1. monoclinic MgSiO3(100) surface in C2/m, monoclinic, 12.6 Å slab: PBE+D4 (remark: doubtful: it includes the strain energy of another functional's geometry) surface energy per unit area 0.4 J/m2
2. monoclinic SnHfS2Se2 in P2/m, monoclinic, nanosheet, 1 layer thick: DFT (LDA) (remark: doubtful) electronic DOS in a window of about ±0.2 eV centered on the Fermi energy 0.169 states/eV per atom
3. trigonal GaIn3Se3S in P3m1, trigonal, In_Ga× defect, 32-atom simulation cell, with respect to the elemental phases: DFT (LDA) defect formation enthalpy ΔHf 0.1 eV
4. zinc blende ZnSe(110) surface, 8.1 Å slab: AM05 electron affinity χ 3.7 eV [expt.: electron affinity 4.12 eV ((110) face, photoemission ionisation energy minus band gap)]
5. hexagonal W3Ta2CN4 in P-6m2, hexagonal, O_N defect (next to 6 W), 25% O substitution: rSCAN electronic DOS in a window of about ±0.4 eV centered on the Fermi energy 0.309 states/eV per atom
6. monoclinic AlIn2PAs2(010) surface in Cm, monoclinic, 6.3 Å slab: RPBE+D3 VBM depth below vacuum 5.1 eV
7. cubic ZnMgSc4O8 in F-43m, cubic: DFT-PBEsol incompressibility 158 GPa
8. orthorhombic PdHfSi in Pnma, orthorhombic, Si_i× defect, 24-atom simulation cell, with respect to the elemental phases: rSCAN (remark: doubtful: it includes the strain energy of another functional's geometry) defect formation enthalpy ΔHf 4.1 eV
9. monoclinic Ga3In2AlN6 in Cm, monoclinic: MACE-MPA-0+D3(BJ) (machine-learned potential) polycrystalline longitudinal sound velocity 6.618 km s⁻¹, polycrystalline transverse sound velocity 3.706 km s⁻¹, θD^el 529.0 K
10. rhombohedral Sn3GeTe3Se in R3m, rhombohedral: PET-OMat-S (machine-learned potential) θD^el 168.3 K
11. orthorhombic YC2 in Immm, orthorhombic, Ti_Y defect, doped at 1 in 8, biaxially strained by +1% in the (100) plane: DFT-PBE electronic DOS in a window of about ±0.4 eV centered on the Fermi energy 0.313 states/eV per atom
12. hexagonal Mo2WC3 in P-6m2, hexagonal, H_i× defect, 24-atom simulation cell, with respect to the elemental phases: optB88-vdW (remark: doubtful: it includes the strain energy of another functional's geometry) defect formation enthalpy ΔHf 0.7 eV